DFT results

When hcp Al (space group P6$_{3}$/mmc) (+1.6% strain along [0001], no Poisson relaxation) is calculated with DFT (PBEsol), the lowest q = 0 optical phonon frequency ν$_{opt}$ (minus sign if imaginary) is 137.0 1/cm.
We ran r2SCAN meta-GGA on rhombohedral Ge$_{5}$SSe$_{2}$Te$_{2}$ (space group R3m) (biaxial ε$_{∥}$ = +2%, (0001) plane) and found that its lowest q = 0 optical phonon frequency ν$_{opt}$ (minus sign if imaginary) is 31.69 1/cm.
When Ruddlesden–Popper Sr$_{4}$Ti$_{3}$O$_{10}$ (biaxial ε$_{∥}$ = -0.5%, (001) plane) is calculated with r2SCAN meta-GGA, the lowest q = 0 optical phonon frequency ν$_{opt}$ (minus sign if imaginary) is 73.48 1/cm, the mean electronic dielectric constant ε$_{∞}$ is 5.096, the orientationally averaged refractive index in the long-wavelength limit is 2.257 and the signed birefringence (n$_{ε}$ − n$_{ω}$) is -0.045. As measured, unstrained Sr4Ti3O10 (I4/mmm) has an electronic permittivity of 4.7 (powder, infrared reflectivity fit).
We ran r2SCAN meta-GGA on HfSiO4 (space group I41/amd) (+3% biaxial strain in the (001) plane) and found that its lowest q = 0 optical phonon frequency ν$_{opt}$ (minus sign if imaginary) is 154.2 1/cm, its mean electronic dielectric constant ε$_{∞}$ is 3.679, its orientationally averaged refractive index in the long-wavelength limit is 1.918 and its signed birefringence (n$_{ε}$ − n$_{ω}$) is 0.073. Measurements on unstrained HfSiO4 (phase not stated) find an electronic permittivity of 3.8.
When trigonal TiSn$_{2}$SSe$_{5}$ (space group P3m1) is calculated with rVV10 (remark: doubtful: differences from other cells or methods may come from unequal k-meshes, smearings or other settings), the lowest q = 0 optical phonon frequency ν$_{opt}$ (minus sign if imaginary) is 20.01 1/cm.
When monoclinic Ta$_{6}$C$_{5}$ (space group C2/m) is calculated with SevenNet-l3i5 (machine-learned potential), the lowest q = 0 optical phonon frequency ν$_{opt}$ (minus sign if imaginary) is 88.69 1/cm.
When Zr2Hf2CoIrSi4 (space group C222) (on the lattice of Zr2Ta2CoIrSi4) is calculated with MACE-MPA-0 (machine-learned potential), the lowest q = 0 optical phonon frequency ν$_{opt}$ (minus sign if imaginary) is 62.86 1/cm.
When Mo2Ge (space group P4/nmm) (on the lattice of Ti2Ge) is calculated with HSE06 hybrid DFT, the lowest q = 0 optical phonon frequency ν$_{opt}$ (minus sign if imaginary) is 98.44 1/cm.